1. Ag3In (Fmmm): DFT (r2SCAN) cell volume per atom 18.4 Å³ per atom; vs experiment: Ag3In (Pm-3m): volume = 17.79 Å³/atom (diffraction)
2. wurtzite cadmium(II) sulfide (P63mc, no. 186), titanium-for-cadmium substitution (Ti_Cd), doped with 5.56% titanium: WC (remark: doubtful: the moment doesn't fit the electron count, so bands are partly filled on this k-mesh) total spin moment ms of the cell 1.75 Bohr magnetons, highest spin moment of any atom 1.449 Bohr magnetons
3. VPtGa (I4mm, no. 107), (110)-oriented surface, slab thickness = 5.9 Å: HSEsol electron work function 4.44 eV
4. ordered Mg0.8Zn0.2Ag (P4/mmm, no. 123), (110)-oriented surface, slab thickness = 6.9 Å: r²SCAN+SOC electron work function 4.09 eV
5. HfZrTaSe6, neutral vacancy on the hafnium sublattice (V_Hf) in a sheet, pure-element reservoirs, 36-atom supercell: DFT-PBEsol formation energy E_f 4.65 eV
6. TiNbSi (P31m), Mo substituting for Ti, 1 in 9: DFT (r2SCAN) average DOS within approximately ±0.4 eV of the Fermi level 0.737 states/eV per atom
7. LiCu4Zn4 (I4/mmm): DFT (LDA) average DOS within approximately ±0.4 eV of the Fermi level 0.268 states/eV per atom
8. Mg4Au3Ga (P4/mmm, no. 123), (110)-oriented surface, slab thickness = 9.3 Å: DFT (r2SCAN) (remark: doubtful) average DOS within approximately ±0.2 eV of the Fermi level 0.296 states/eV per atom
9. HfSn3S2Se6 (Pm, no. 6), arsenic-for-sulfur substitution (As_S) (next to 1 Hf and 2 Sn), 1-in-4 replacement: r²SCAN+rVV10 substitution energy E_sub 2.12 eV
10. CsRb2BiF6 (R3), neutral F vacancy (site 1 of 2), 40-atom cell: DFT (r2SCAN) total spin moment ms of the cell 0.999 Bohr magnetons, highest spin moment of any atom 0.356 Bohr magnetons
11. Ga4AlP4Sb (Cm), (010) surface, 7.9 Å film: hybrid DFT (HSE06) calculated VBM–CBM gap 1.74 eV
12. Sr2TlInI6 (R3, no. 146): DFT (LDA) calculated largest gap near EF 3.226 eV, calculated occupied-unoccupied gap 3.226 eV
13. ordered Cd0.2Zn0.8Te (Cm, no. 8): DFT (r2SCAN) lattice constant a 14.54 angstrom, unit-cell edge length b 4.374 angstrom, c 10.75 angstrom
14. TiAl3 (titanium trialuminide) (I4/mmm, no. 139), mercury-for-aluminum substitution (Hg_Al) (site 1 of 5), doped with 8.33% mercury: WC average DOS within approximately ±0.4 eV of the Fermi level 0.443 states/eV per atom
15. BaAu2SnS4 (I222, no. 23), chlorine-for-sulfur substitution (Cl_S), 1-in-16 replacement: TM calculated largest gap near EF 0.630 eV, calculated occupied-unoccupied gap 0.242 eV
16. UNi4Al (F-43m, no. 216), indium-for-aluminum substitution (In_Al), 1-in-4 replacement: SevenNet-0 (machine-learned potential) substitution energy E_sub 0.50 eV
17. Fe2Pd8Pt (C2/m, no. 12): MS1 average DOS within approximately ±0.4 eV of the Fermi level 0.824 states/eV per atom, spin polarisation near the Fermi level -27.06 %, highest spin moment of any atom 3.456 Bohr magnetons
18. Mn3Al3Si2Ge (Fmm2): DFT (r2SCAN) cell volume per atom 12.2 Å³ per atom
19. ordered SrSe0.8Te0.2 (I4/m, no. 87), (001)-oriented surface, slab thickness = 9.4 Å: HSEsol calculated VBM–CBM gap 2.97 eV
20. tetragonal Pt3Al (P4/mbm, no. 127), scandium-for-platinum substitution (Sc_Pt) (site 3 of 3), 1-in-24 replacement: r²SCAN+D3(BJ) average DOS within approximately ±0.4 eV of the Fermi level 0.409 states/eV per atom
21. Cs2ThBr6 (Fm-3m, no. 225): DFT (r2SCAN) formation energy -2.23 eV per atom
22. MgScZr (P4/nmm, no. 129), (100)-oriented surface, slab thickness = 8.0 Å: r²SCAN+rVV10 average DOS within approximately ±0.2 eV of the Fermi level 1.228 states/eV per atom
23. Hf2TiNbSi8 (Pm), neutral Hf-on-Si antisite (site 1 of 8), 24-atom cell, from the pure elements: DFT (r2SCAN) formation energy E_f 1.50 eV
24. In6AlSb7 (I-4m2), neutral In vacancy (site 2 of 3), 28-atom cell, from the pure elements: DFT-PBEsol formation energy E_f 2.35 eV